Calculated properties

Formula & Functional & Result & measured \\
\hline
orthorhombic Ca$_2$Ge & r2SCAN+D4 & average volume per atom 27.6 Å³/atom & Ca2Ge (P63mc): volume = 31.39 Å³/atom (diffraction) \\
dimorphite (As$_4$S$_3$) & OFR2 & modulus of elasticity in shear (isotropic) 5.71 GPa; Young's modulus (isotropic average) 14.5 GPa; isotropic Poisson's ratio 0.271; c$_{11}$ 16.2 GPa; c$_{12}$ 4.9 GPa; c$_{13}$ 10.0 GPa & - \\